LaCsSeTe (R3m, #160) by TPSS → calculated direct band gap 2.276 eV
SbO2 (C2/c, #15), on the lattice of BiO2 by evGW0@r2SCAN → calculated direct band gap 3.369 eV [observed: unstrained SbO2 (Pna21): band gap = 3.26 eV (powder, UV-vis absorption at room temperature)]
Sr4PdAg3 (R-3m, #166) by PET-OMat-S (machine-learned potential) → elastic modulus C44 13.68 GPa, Voigt-Reuss-Hill Poisson ratio ν_VRH 0.311, speed of sound (longitudinal, polycrystalline) 3.036 km/s, shear sound speed (polycrystalline) 1.590 km/s, elastic Debye temperature θD 171.6 K
ordered Mg0.25Zn0.75WS4 (C2, #5) by PET-MAD-S 1.6 (machine-learned potential) → mean atomic volume 22 Å³/atom
SnPtSSe3 (Pm, #6) by HISS+SOC → calculated band gap 1.3 eV
Ru3Ag2NiAl2 (P4/mmm, #123) by PBEsol+DMFT → largest paramagnetic-state d-shell local moment at long times 0.692 Bohr magnetons, largest instantaneous d-shell magnetic moment 1.711 Bohr magnetons, quasiparticle mass renormalisation 1.439
Ca3Hg3As2Sb (P-62m, #189) by MS1 → ΔHf -0.7 eV/atom
H4MnO2F2 (C2/m, #12) by PBEsol+SOC → maximum site-projected spin moment 4.545 Bohr magnetons, maximum magnitude of the site-projected orbital moment 0.000 Bohr magnetons
BaAg2Pd (Cmcm, #63), +1.6% biaxial strain in the (100) plane by DFT (PBEsol) → mean atomic volume 24 Å³/atom
Pd2Si (P-62m, #189), -1% biaxial strain in the (11-20) plane by r2SCAN+SOC → DOS within ~0.2 eV of EF 0.198 states/eV per atom
ordered Sn0.5Ge0.5Se2, free-standing 2D crystal by vdW-DF-cx → valence band maximum below the vacuum level 5.8 eV
CaLaYCu6 (P6/mmm, #191) by hybrid DFT (HSE06) → DOS within ~0.4 eV of EF 0.516 states/eV per atom
Sr6IrO (P-31m, #162), on the lattice of Ba6IrO by r2SCAN+rVV10 (remark: doubtful: the average over energy may be far from the value at the Fermi level itself, and can even change the other way) → DOS within ~0.2 eV of EF 0.653 states/eV per atom
RuRh4Ni5 (P3m1), +2.25% biaxial strain in the (0001) plane by DFT (LDA) (remark: doubtful) → net spin moment 0.3 μB per atom
Ba4Al6O12Se (I-43m, #217) by MACE-MPA-0 (machine-learned potential) (remark: without LO-TO splitting) → top zone-centre optical mode 892 cm^-1
Hf2Zr3N4 (P-3m1, #164), +3% biaxial strain in the (0001) plane, other dimensions held by r2SCAN-L (remark: doubtful: the average over energy may be far from the value at the Fermi level itself, and can even change the other way) → DOS within ~0.2 eV of EF 0.464 states/eV per atom
LaCr12 (I4/mmm, #139) by DFT (r2SCAN) → ρ 7.331 g/cm3, average nearest-neighbor distance ⟨dNN⟩ 2.383 Å, lattice constant a 8.689 Å, unit-cell parameter c 4.578 Å, avg. 1NN shell distance (Cr site) 2.590 Å
Au2Al (P63/mmc) by SCAN → DOS within ~0.2 eV of EF 0.223 states/eV per atom
CsIF6 (R-3, #148) by DFT (PBEsol) (remark: doubtful: two programs disagree under PBEsol) → extinction coefficient κ (λ = 193 nm) 0.692
CePtSi (P63/mmc, #194) by DFT (PBEsol) → ΔHf -1.1 eV/atom
Mn2FePt9 (P-3m1, #164) by rVV10 → DOS within ~0.4 eV of EF 0.849 states/eV per atom, spin polarisation near the Fermi level 1.35 %, maximum site-projected spin moment 3.685 Bohr magnetons
Y6As2P3Te (C2/m, #12), on the lattice of La6As2P3Te by MACE-MPA-0 (machine-learned potential) → Hill shear modulus 31.81 GPa, VRH Young's modulus 71.27 GPa, Voigt-Reuss-Hill Poisson ratio ν_VRH 0.120, speed of sound (longitudinal, polycrystalline) 4.161 km/s, shear sound speed (polycrystalline) 2.735 km/s, elastic Debye temperature θD 288.9 K
LiOsCl6 (R-3m, #166), at 1 GPa by MGGAC → maximum site-projected spin moment 2.104 Bohr magnetons
Nb5Ta (P-62m, #189) by hybrid DFT (HSE06) (remark: doubtful: it includes the strain energy of another functional's geometry) → ΔHf 0.3 eV/atom